Calculated properties

CaMnAlIn2 (P4/mmm) / GGA-PBEsol (remark: not the ground state; doubtful) / formation energy per atom -0.04 eV/atom
Sc2Al (P63/mmc), +0.5% biaxial strain in the (10-10) plane / r²SCAN / unit-cell parameter c 6.199 Å / crystal density 3.017 g cm⁻³ / average nearest-neighbor distance 2.914 Å / d_min(Al–first shell) 2.822 Å / maximum first-shell Al–neighbour separation r_max 3.233 Å / strain perpendicular to the (101̄0) plane -0.316 %; vs measured: unstrained Sc2Al (Ni2In type, P63/mmc): a = 4.888, c = 6.166 Å (powder, X-ray diffraction)
Pt₄GeSe₅ (R3̄m, rhombohedral) / PET-OMat-S (machine-learned potential) / lowest Γ-point phonon frequency excluding acoustic modes (imaginary reported as negative) -51.23 1/cm
rock-salt HgTe (Fm-3m), at 1 GPa / HSE / mean atomic volume 27.5 Å3/atom; vs measured: HgTe (F-43m) at ambient pressure: volume 33.85 Å³/atom (diffraction)
intermetallic MgPd₄Ag₄ (I4/mmm, tetragonal), biaxially strained by +1.5% in the (110) plane / MACE-MPA-0 (machine-learned potential) / strain-induced change in total energy 2.104 meV per atom / ⟨σ_∥⟩ (tension positive) 1.279 GPa
AuAg2Sn4 (C2/m) / GGA-PBEsol / lowest Γ-point phonon frequency excluding acoustic modes (imaginary reported as negative) 40.75 1/cm
NiZnCl₆ (nickel zinc chloride) (R3̄, rhombohedral), lattice fixed to that of NiCuCl₆ / r²SCAN / average nearest-neighbor distance 2.263 Å / average Zn-site bond length (6 nearest neighbors) 2.443 Å
Hf3TaS5Te3 (P3m1) / optB88-vdW / D(E) averaged from about 0.4 eV below to about 0.4 eV above E_F 0.351 states/eV per atom